Simulation summary

## AlTaO4 in I-4m2, -1% biaxial strain in the (001) plane
DFT-PBE results
volume per atom: 11.7 Å^3/atom
lab value: unstrained AlTaO4 (C2/m): volume 11.73 Å³/atom (diffraction)

## AgAuIn in R3m
DFT (r2SCAN) results
a-axis lattice constant: 3.155 Å
length of lattice vector c: 20.34 Å
density: 11.92 g/cm^3
nearest-neighbor distance averaged over all atoms: 2.876 Å

## As6Ga3In4P in R3m, -1% uniaxial strain along [0001]
DFT-PBEsol results
volume per atom: 25.8 Å^3/atom

## C2Na2Pd in P-3m1, at 10 GPa
HSE06@PBE results
computed minimum direct band gap: 1.788 eV
lab value: C2Na2Pd (P-3m1) at ambient pressure: smallest direct gap 2.09 eV (powder, diffuse reflectance)

## CGe3 in R3m
DFT (r2SCAN) results
formation energy: 0.56 eV/atom

## PdSeS in P21/c, +1% uniaxial strain along [001]
rVV10 results
distance from sulfur to the furthest atom in its first coordination sphere: 2.413 Å
mean ε_trans: -0.177 %

## ordered Ga2.5Al2.5C3N in P3m1
DFT-PBEsol results
volume per atom: 11.7 Å^3/atom

## CuSbCl4 in P2/m
PET-OMat-S (machine-learned potential) results
remark: doubtful: it includes the strain energy of another functional's geometry
formation energy: -0.79 eV/atom

## wurtzite-derived magnesium germanium nitride
DFT (LDA) results
volume per atom: 11.5 Å^3/atom

## Co3Fe2Ni6Pt in Pm, +2% biaxial strain in the (010) plane, other dimensions held
EAM (force field) results
strain energy Es: 9.810 meV per atom
mean in-plane stress σ∥ (positive = tensile): 6.634 GPa

## ordered PbHf0.8Zr0.2O3 in Cmm2, +1% biaxial strain in the (001) plane
DFT-PBE results
strain energy Es: 1.947 meV per atom
mean in-plane stress σ∥ (positive = tensile): 2.131 GPa

## ordered Mg0.8Zn0.2O in I4/m
PBE+D3(BJ) results
B0: 157 GPa

## ordered CdSe0.5Te0.5 in P4/mmm
DFT-PBEsol results
density: 7.211 g/cm^3
nearest-neighbor distance averaged over all atoms: 2.911 Å
a-axis lattice constant: 4.117 Å
length of lattice vector c: 5.860 Å
average of the 6 shortest interatomic distances from the Cd site: 2.918 Å

## CdAg in Pm-3m
DFT (LDA) results
remark: without LO-TO splitting
top zone-centre optical mode: 145 cm^-1

## GaHfZr2 in Fm-3m
DFT-PBE results
remark: without LO-TO splitting
top zone-centre optical mode: 167 cm^-1

## lithium metathioborate (LiBS2) in R3m, at 2 GPa
DFT-PBE results
a-axis lattice constant: 3.342 Å
length of lattice vector c: 18.50 Å
density: 2.279 g/cm^3
nearest-neighbor distance averaged over all atoms: 1.964 Å
minimum distance from B to its nearest neighbors: 1.760 Å
distance from boron to the furthest atom in its first coordination sphere: 1.760 Å

## antifluorite K2ReCl6 in Fm-3m
DFT (r2SCAN) results
remark: doubtful
electron effective mass: 1.57 mₑ

## CHf2N2Ti in Imm2, on the lattice of Hf2ZrCN2
DFT (r2SCAN) results
density of states N(E) averaged over approximately EF ± 0.2 eV: 0.334 states/eV per atom

## ScInN2 in P-3m1
hybrid DFT (HSE06) results
remark: doubtful: it includes the strain energy of another functional's geometry
ΔE vs. P3m1 order: -6.450 meV per atom

## ordered Mg0.375Cd0.625O in Pm
mBJ results
electron effective mass: 0.40 mₑ

## rock-salt sodium fluoride in Fm-3m, at 6 GPa
hybrid DFT (HSE06) results
computed electronic band gap: 9.27 eV
lab value: NaF (Fm-3m) at ambient pressure: band gap 11.5 eV

## ordered Ta0.5Nb0.5N in P-3m1
DFT-PBEsol results
density of states N(E) averaged over approximately EF ± 0.2 eV: 0.210 states/eV per atom

## Hf2LaNaO6 in P4/mmm, at 12 GPa
DFT-PBE results
B0: 218 GPa

## GeHfO6Zn2 in R3
SevenNet-0 (machine-learned potential) results
volume per atom: 10.8 Å^3/atom

## 2H-AlCuO2, at 3 GPa
DFT-PBE results
remark: doubtful
hole conductivity effective mass (directional harmonic mean): 5.237 mₑ
lab value: AlCuO2 (delafossite 3R, R-3m) at ambient pressure: hole mass 0.9 m_e (single crystal, in the basal plane, 300 K, ARPES)

## elemental selenium (Se) in R-3m, at 1 GPa
DFT (LDA) results
density of states N(E) averaged over approximately EF ± 0.2 eV: 0.471 states/eV per atom
Fermi-surface average of vF: 16.58 10⁵ m/s

## ZrVWC2 in R3m
DFT-PBEsol results
formation energy: -0.43 eV/atom

## NbSiC2 in P3m1
DFT-PBEsol results
formation energy: 0.07 eV/atom

## In4PAs2Sb in Cm, -2.25% biaxial strain in the (001) plane, other dimensions held
GFN1-xTB (tight binding) results
strain energy Es: 0.590 meV per atom
mean in-plane stress σ∥ (positive = tensile): 0.241 GPa

## ordered HgS0.5Se0.5 in Amm2
DFT (LDA) results
lowest q = 0 optical phonon frequency ν_opt (minus sign if imaginary): 10.85 cm^-1

## AgCu2Sn in Fm-3m, +2.25% biaxial strain in the (001) plane
SCAN results
density of states N(E) averaged over approximately EF ± 0.2 eV: 0.215 states/eV per atom
Fermi-surface average of vF: 12.38 10⁵ m/s

## FePb2 in Pnnm, on the lattice of FeSb2
DFT-PBEsol results
density of states N(E) averaged over approximately EF ± 0.2 eV: 0.594 states/eV per atom
spin polarisation in the vicinity of the Fermi level: 6.49 %
maximum atom-resolved spin moment: 0.148 Bohr magnetons